DFT-PBEsol run on InGaB₄N₆ (Cm, monoclinic) finished: minimum optical phonon frequency ω_min at the Γ point (imaginary modes negative) = 49.56 cm-1
r2SCAN-L run on Ca₃Ni₂O₅ (Immm, orthorhombic) (remark: doubtful: it includes the strain energy of another functional's geometry) finished: formation energy = -2.30 eV atom⁻¹
SCAN run on SrPbO3 (I4/mcm) finished: computed energy gap = 0.32 eV [measured: SrPbO3 (Pnma): band gap = 1.76 eV (optical)]
r2SCAN-L run on YSc2In2N5 (R-3m), -1.5% biaxial strain in the (0001) plane finished: computed direct gap E_g,dir = 1.893 eV